{"compound": "NbW₂MoSe₈", "space_group": "Pmm2, #25", "system": "+3% uniaxial strain along [001]", "method": "PBE+D3(BJ)", "maximum distance from Se to its first-shell neighbors [Å]": 2.605, "average transverse strain [%]": -0.535}
{"compound": "ordered Si₀.₅Sn₀.₅", "space_group": "I4̄m2, #119", "method": "DFT-PBEsol", "theoretical energy band gap [eV]": 0.00}
{"compound": "SrMnPb₂", "space_group": "I4/mmm, #139", "method": "DFT-PBE", "remark": "not the ground state", "volume per atom [Å³/atom]": 30.3}
{"compound": "K2BiNbO6", "space_group": "P4/mmm", "method": "PET-OMat-S (machine-learned potential)", "stiffness matrix element C44 [GPa]": 65.66, "ν_VRH": 0.191, "vL (polycrystal) [km/s]": 6.407, "speed of sound (shear waves, polycrystal) [km/s]": 3.959, "Debye temperature (elastic) [K]": 533.8}
{"compound": "SnPtS₄", "system": "atomically thin sheet, +3% uniaxial strain along a shortest lattice vector, other dimensions held", "method": "BLYP", "strain energy [meV per atom]": 7.962, "2D uniaxial stress σ (positive in tension) [N/m]": 2.193}
{"compound": "GeSi7C7Sn", "space_group": "P3m1", "system": "+0.5% uniaxial strain along [0001]", "method": "MACE-MPA-0 (machine-learned potential)", "volume per atom [Å³/atom]": 12.2}
{"compound": "ordered Mg₀.₂₅Cd₀.₅Zn₀.₂₅S", "space_group": "Pmmm, #47", "method": "PBE+D3(BJ)", "theoretical smallest direct gap [eV]": 0.354}
{"compound": "Cu₄NH", "space_group": "P4̄3m, #215", "system": "+1.2% biaxial strain in the (001) plane", "method": "PET-OMat-S (machine-learned potential)", "remark": "without LO-TO splitting", "highest Γ-point phonon frequency [1/cm]": 1238}
{"compound": "PbSi₄C₅", "space_group": "R3m, #160", "method": "PET-OMat-S (machine-learned potential)", "Hill shear modulus [GPa]": 131.5, "E_VRH [GPa]": 313.1, "stiffness matrix element C11 [GPa]": 355.8, "stiffness matrix element C12 [GPa]": 74.80, "stiffness matrix element C13 [GPa]": 58.16, "stiffness matrix element C33 [GPa]": 428.7}
{"compound": "V2CoNiSi8", "space_group": "R3m", "method": "rev-vdW-DF2", "density of electronic states g(E) within roughly 0.4 eV on either side of the Fermi level [states/eV per atom]": 0.449}
{"compound": "wurtzite germanium carbide", "space_group": "P6₃mc, #186", "method": "PET-OMat-S (machine-learned potential)", "energy relative to the Cm phase [meV per atom]": -319.8}
{"compound": "ordered Al₀.₇₅Ga₀.₂₅N", "space_group": "P3m1, #156", "experimental value": "Al0.75Ga0.25N (alloy, wurtzite, P63mc): band gap = 5.25 eV (film, 300 K, deep-UV photoluminescence)", "method": "DFT-PBEsol", "theoretical energy band gap [eV]": 3.25}
{"compound": "Dy₂IrNi", "space_group": "Fm3̄m, #225", "system": "+1% uniaxial strain along [001]", "method": "DFT-PBEsol", "theoretical energy band gap [eV]": 0.00}
{"compound": "ordered Mg₀.₅Zn₀.₅Sc₂O₄", "space_group": "F4̄3m, #216", "system": "+2.4% uniaxial strain along [001], other dimensions held", "method": "DFT-PBEsol", "hole effective mass (harmonic mean over directions) [m0]": 1.149, "strain energy [meV per atom]": 4.524, "σ_uniaxial (tensile > 0) [GPa]": 5.470}
{"compound": "chalcopyrite BeGeP₂", "system": "+3% uniaxial strain along [001]", "method": "DFT-PBEsol", "strain energy [meV per atom]": 6.135, "σ_uniaxial (tensile > 0) [GPa]": 3.885}
{"compound": "BaAl₂TiO₆", "space_group": "R32, #155", "method": "vdW-DF", "hole effective mass (harmonic mean over directions) [m0]": 1.032}
{"compound": "TiSi₂O₆", "space_group": "C222, #21", "method": "SevenNet-0 (machine-learned potential)", "enthalpy of formation [eV/atom]": -2.91}
{"compound": "rhombohedral perovskite lanthanum aluminate", "experimental value": "band gap = 5.6 eV (single crystal, optical measurement)", "method": "LAK", "theoretical smallest direct gap [eV]": 4.800}
{"compound": "CoNiB", "space_group": "Ima2", "method": "DFT-PBEsol", "magnetic moment per atom [μB per atom]": 0.12}
{"compound": "Tl₃I₂Br", "space_group": "P6̄m2, #187", "method": "DFT-PBEsol", "ε∞ (isotropic average)": 5.234}
{"compound": "MoGeSi", "space_group": "I4mm, #107", "method": "PET-OMAD-S (machine-learned potential)", "enthalpy of formation [eV/atom]": -0.40}
{"compound": "ordered MnSe₀.₅Te₀.₅", "space_group": "P6̄m2, #187", "system": "+2.4% biaxial strain in the (0001) plane, other dimensions held", "method": "DFT-PBE", "magnetic moment per atom [μB per atom]": 0.00}
{"compound": "SnZn₂S₃", "space_group": "P3m1, #156", "method": "DFT (LDA)", "remark": "doubtful: the gap is so narrow that the bands may be inverted", "hole effective mass (harmonic mean over directions) [m0]": 0.474}
{"compound": "ordered Mg₀.₅Cd₀.₅Al₀.₅Ga₁.₅O₄", "space_group": "R3m, #160", "method": "MACE-MPA-0 (machine-learned potential)", "K0 [GPa]": 159}
{"compound": "SrAl₂ZrO₆", "space_group": "P4/mmm, #123", "method": "DFT-PBEsol", "remark": "doubtful: it includes the strain energy of another functional's geometry", "enthalpy of formation [eV/atom]": -3.00}
{"compound": "Cu₂Nb₄O₁₁", "space_group": "C2/m, #12", "method": "r²SCAN+rVV10", "remark": "doubtful", "conduction-band effective mass [m0]": 1.55}
{"compound": "AuPb2Sn2", "space_group": "Ccc2", "method": "PBEsol+D3(BJ)", "theoretical energy band gap [eV]": 0.00}
{"compound": "TiPtSi", "space_group": "Pnma", "system": "on the lattice of TiCoSi", "method": "DFT-PBE", "density of electronic states g(E) within roughly 0.4 eV on either side of the Fermi level [states/eV per atom]": 0.365}
{"compound": "Nb₃HfO₈", "space_group": "C222, #21", "method": "WC", "volume per atom [Å³/atom]": 12.2}
{"compound": "In₃Ga₂AlAs₆", "space_group": "Cm, #8", "method": "PET-OMAD-S (machine-learned potential)", "remark": "without LO-TO splitting", "highest Γ-point phonon frequency [1/cm]": 338}
{"compound": "Pb₂ZrSnO₆", "space_group": "P4/mmm, #123", "method": "DFT-PBE", "remark": "doubtful", "hole effective mass (harmonic mean over directions) [m0]": 1.587}
{"compound": "ordered CdSe₀.₅Te₀.₅", "space_group": "R3m, #160", "method": "bond-order (force field)", "lowest optical phonon frequency at Γ (imaginary shown as negative) [1/cm]": 56.01}